With AM05, we obtain for cubic Ca2 F6 K1 Rb1 (Fm3̄m, cubic) (+1% uniaxial strain along [001]) a theoretical energy gap of 6.5 eV.
Calculations on Ruddlesden-Popper distrontium stannate (I4/mmm, tetragonal) (+2.4% biaxial strain in the (100) plane) with GGA-PBE yield an electron effective mass of 0.33 m0.
Calculations on monoclinic Cd4 Hg1 S2 Te3 (Cm, monoclinic) (+2% biaxial strain in the (100) plane) with DFT-LDA (remark: doubtful: the gap is so narrow that the bands may be crossed or inverted) yield a theoretical smallest valence-to-conduction band gap at the same k-point of 0.017 eV.
With GLLB-SC, we obtain for Ruddlesden-Popper Sr2TiO4 (I4/mmm) a theoretical energy gap of 4.1 eV. Experimentally, it has a band gap of 3.52 eV (powder, 295 K, diffuse reflectance).
Calculations on In3Al2As5 (Cm) (-1.5% biaxial strain in the (001) plane) with GGA-PBEsol yield an E(ε) − E(0) of 3.831 meV per atom and an average in-plane stress (tensile positive) of -1.585 GPa.
With GGA-PBEsol, we obtain for tetragonal Cd1 Pb1 Te2 (P4̄m2, tetragonal) (on the lattice of CdHgTe2) an average distance from each atom to its closest neighbor of 2.763 Å and a mean Pb-site bond distance (CN = 4) of 2.954 Å.
With PET-OMat-S (machine-learned potential), we obtain for SrVSb2 (I4/mmm) (remark: not the ground state) a ΔEf of -0.4 eV per atom.
With GGA-PBEsol, we obtain for cubic C1 Mg3 Te1 (Pm3̄m, cubic) (+1.6% biaxial strain in the (001) plane, other dimensions held) (remark: doubtful) an εs of 31.
With GGA-PBEsol, we obtain for trigonal SiO₂ (silicon(IV) oxide) (P3₁21, trigonal) (+1.2% biaxial strain in the (0001) plane) a cell volume per atom of 13 Å3/atom. In the lab, unstrained SiO2 (P3221) shows a volume of 12.56 Å³/atom (diffraction).
Calculations on MnFe2Pd9 (P4/mmm) with MACE-MPA-0 (machine-learned potential) yield a c44 of 99.55 GPa.
With GGA-PBE, we obtain for monoclinic Ge2 Ni1 Pd1 (P2₁/m, monoclinic) a DOS near EF (about ±0.2 eV) of 0.337 states/eV per atom.
Calculations on Ba3ZrTi2O9 (Cmm2) (+0.8% biaxial strain in the (100) plane) with r2SCAN meta-GGA yield a lattice parameter a of 5.694 Å, a length of lattice vector b of 17.30 Å, a c of 4.204 Å, a D_calc of 5.957 g/cm³, an average distance from each atom to its closest neighbor of 2.122 Å and a shortest center-to-vertex distance in the Zr coordination polyhedron of 2.082 Å.
Calculations on CdCTe2 (R3m) with DFT-LDA (remark: doubtful: it includes the strain energy of another functional's geometry) yield a ΔEf of 0.8 eV per atom.
With HSE06@PBE, we obtain for monoclinic Cd3 Mg1 Te4 (Cm, monoclinic) (-1.2% biaxial strain in the (010) plane) a theoretical energy gap of 1.9 eV.
Calculations on W3MoSi8 (P2/m) with GGA-PBE yield a ΔEf of -0.4 eV per atom.
Calculations on rhombohedral Hg1 Se1 Te1 Zn1 (R3m, rhombohedral) with PBE+D3(BJ) yield a wavenumber of the lowest-lying optical phonon at the Brillouin zone centre (negative if imaginary) of 12.63 cm^-1.
Calculations on tetragonal Al1 Mo1 V1 (I4mm, tetragonal) with optB88-vdW yield a DOS near EF (about ±0.2 eV) of 0.624 states/eV per atom and a mean magnitude of the group velocity on the Fermi surface of 2.730 10⁵ m/s.
Calculations on trigonal C1 Ge1 Si1 (P3m1, trigonal) with PET-MAD-S 1.6 (machine-learned potential) yield a cell volume per atom of 16 Å3/atom.
With GGA-PBE, we obtain for cubic lanthanum aluminium oxide (Pm3̄m, cubic) a D_calc of 6.374 g/cm³, an average distance from each atom to its closest neighbor of 2.068 Å, a lattice parameter a of 3.819 Å and a mean Al-site bond distance (CN = 6) of 1.910 Å. In experiments on it, a = 3.79 Å (E2_1 (perovskite type)). In experiments on LaAlO3 (pseudocubic perovskite, R-3c), the density is 6.51 g/cm³ (single crystal, 298 K).
With GGA-PBEsol, we obtain for inverse Heusler Mn₂CoSi a D_calc of 7.581 g/cm³, an average distance from each atom to its closest neighbor of 2.410 Å, a lattice parameter a of 5.567 Å and a mean Co-site bond distance (CN = 8) of 2.410 Å.
With r2SCAN meta-GGA, we obtain for hexagonal K₃P (tripotassium phosphide) (P6₃/mmc, hexagonal) a cell volume per atom of 35 Å3/atom.
With r2SCAN meta-GGA, we obtain for hexagonal Cd4 Hg1 S5 (P6₃mc, hexagonal) (remark: doubtful: it includes the strain energy of another functional's geometry) a total energy with respect to the P3m1 configuration with 20% unlike-atom pairs of 0.071 meV per atom.
Calculations on a sheet of V2Se3Te (-2.4% biaxial strain in its plane) with GGA-PBE yield a largest local magnetic moment (spin contribution) of 0.892 μB, an E(ε) − E(0) of 10.96 meV per atom and an average in-plane stress σ2D (+ tensile, − compressive) of -2.132 N/m.
With DFT-LDA, we obtain for a sheet of Ge2SSe a conduction band minimum below the vacuum level of 3.5 eV.